{"compound": "MgZnBiSbN4", "space_group": "Pc", "system": "-1% biaxial strain in the (001) plane", "method": "r2SCAN", "onset of the high-absorption region (α ≥ 10/μm) [eV]": 1.937, "589 nm reflectivity [%]": 34.82, "n(589 nm)": 3.616, "imaginary part of the refractive index at 589 nm": 0.940, "n(193 nm)": 2.156, "imaginary part of the refractive index at 193 nm": 1.358}
{"compound": "AuBSe₂", "space_group": "I-42d, No. 122", "method": "GW (G0W0@HSE06)", "onset of the high-absorption region (α ≥ 10/μm) [eV]": 2.853, "589 nm reflectivity [%]": 30.50, "n(589 nm)": 3.465, "imaginary part of the refractive index at 589 nm": 0.076, "n(193 nm)": 2.049, "imaginary part of the refractive index at 193 nm": 1.633}
{"compound": "stillwellite-type SrBPO5", "space_group": "P3221", "method": "r2SCAN", "onset of the high-absorption region (α ≥ 10/μm) [eV]": 8.235, "589 nm reflectivity [%]": 6.230, "n(589 nm)": 1.665, "imaginary part of the refractive index at 589 nm": 0.000, "n(193 nm)": 1.838, "imaginary part of the refractive index at 193 nm": 0.000}
{"compound": "InGa₆P₄Sb₃", "space_group": "Cm, No. 8", "system": "+0.5% uniaxial strain parallel to [010]", "method": "HSE06", "onset of the high-absorption region (α ≥ 10/μm) [eV]": 2.290, "589 nm reflectivity [%]": 35.42, "n(589 nm)": 3.912, "imaginary part of the refractive index at 589 nm": 0.323, "n(193 nm)": 1.365, "imaginary part of the refractive index at 193 nm": 2.829}
{"compound": "BaSrAgP", "space_group": "F-43m, No. 216", "method": "HLE17", "onset of the high-absorption region (α ≥ 10/μm) [eV]": 0.956, "589 nm reflectivity [%]": 27.88, "n(589 nm)": 2.628, "imaginary part of the refractive index at 589 nm": 1.189, "n(193 nm)": 0.980, "imaginary part of the refractive index at 193 nm": 1.291}
{"compound": "NaCdF₃", "space_group": "R3c, No. 161", "system": "+2% uniaxial strain parallel to [11-20]", "method": "TASK", "onset of the high-absorption region (α ≥ 10/μm) [eV]": 7.383, "589 nm reflectivity [%]": 2.025, "n(589 nm)": 1.332, "imaginary part of the refractive index at 589 nm": 0.000, "n(193 nm)": 1.452, "imaginary part of the refractive index at 193 nm": 0.001}
{"compound": "hafnium germanate", "space_group": "I4₁/a, No. 88", "method": "MN12-L", "onset of the high-absorption region (α ≥ 10/μm) [eV]": 5.641, "589 nm reflectivity [%]": 11.76, "n(589 nm)": 2.044, "imaginary part of the refractive index at 589 nm": 0.000, "n(193 nm)": 2.453, "imaginary part of the refractive index at 193 nm": 0.336}
{"compound": "YLuCd2P2O2", "space_group": "P2/m", "method": "HSE06", "onset of the high-absorption region (α ≥ 10/μm) [eV]": 3.233, "589 nm reflectivity [%]": 25.68, "n(589 nm)": 3.055, "imaginary part of the refractive index at 589 nm": 0.016, "n(193 nm)": 1.437, "imaginary part of the refractive index at 193 nm": 2.267}
{"compound": "wolframite-type magnesium molybdate", "experiment": "MgMoO4 (C2/m): refractive index = 1.84 (powder, at 589 nm, greatest principal value, grain immersion in white light)", "method": "HSE06", "onset of the high-absorption region (α ≥ 10/μm) [eV]": 4.241, "589 nm reflectivity [%]": 15.70, "n(589 nm)": 2.313, "imaginary part of the refractive index at 589 nm": 0.000, "n(193 nm)": 1.822, "imaginary part of the refractive index at 193 nm": 1.578}
{"compound": "Rb₂Ag₂SnSe₄", "space_group": "C222, No. 21", "method": "HSE06", "onset of the high-absorption region (α ≥ 10/μm) [eV]": 3.480, "589 nm reflectivity [%]": 17.02, "n(589 nm)": 2.397, "imaginary part of the refractive index at 589 nm": 0.128, "n(193 nm)": 1.982, "imaginary part of the refractive index at 193 nm": 1.320}
{"compound": "TiSeS₄", "space_group": "P2/m, No. 10", "system": "-2.4% isotropic strain within the (100) plane", "method": "LDA", "onset of the high-absorption region (α ≥ 10/μm) [eV]": 0.915, "589 nm reflectivity [%]": 37.44, "n(589 nm)": 3.316, "imaginary part of the refractive index at 589 nm": 1.605, "n(193 nm)": 0.851, "imaginary part of the refractive index at 193 nm": 1.950}
{"compound": "Li₇TaO₆", "space_group": "R3, No. 146", "system": "+2.25% shear, axes [0001] and [11-20]", "method": "r2SCAN", "onset of the high-absorption region (α ≥ 10/μm) [eV]": 5.262, "589 nm reflectivity [%]": 9.480, "n(589 nm)": 1.890, "imaginary part of the refractive index at 589 nm": 0.000, "n(193 nm)": 1.811, "imaginary part of the refractive index at 193 nm": 1.177}
{"compound": "orthorhombic MgSiN2", "space_group": "Pna21", "system": "at 4 GPa", "method": "r2SCAN", "onset of the high-absorption region (α ≥ 10/μm) [eV]": 6.130, "589 nm reflectivity [%]": 11.64, "n(589 nm)": 2.035, "imaginary part of the refractive index at 589 nm": 0.000, "n(193 nm)": 2.948, "imaginary part of the refractive index at 193 nm": 0.451}
{"compound": "NaCaP", "space_group": "F-43m, No. 216", "method": "HSE06", "onset of the high-absorption region (α ≥ 10/μm) [eV]": 2.914, "589 nm reflectivity [%]": 19.34, "n(589 nm)": 2.570, "imaginary part of the refractive index at 589 nm": 0.000, "n(193 nm)": 1.483, "imaginary part of the refractive index at 193 nm": 1.449}
{"compound": "HfZrMo4O16", "space_group": "C2", "system": "+1% biaxial strain in the (001) plane", "method": "HSE06", "onset of the high-absorption region (α ≥ 10/μm) [eV]": 4.708, "589 nm reflectivity [%]": 14.58, "n(589 nm)": 2.236, "imaginary part of the refractive index at 589 nm": 0.000, "n(193 nm)": 2.317, "imaginary part of the refractive index at 193 nm": 1.482}
{"compound": "SrCu₂SiSe₄", "space_group": "I222, No. 23", "method": "MN12-SX", "onset of the high-absorption region (α ≥ 10/μm) [eV]": 3.162, "589 nm reflectivity [%]": 21.45, "n(589 nm)": 2.725, "imaginary part of the refractive index at 589 nm": 0.034, "n(193 nm)": 2.564, "imaginary part of the refractive index at 193 nm": 1.767}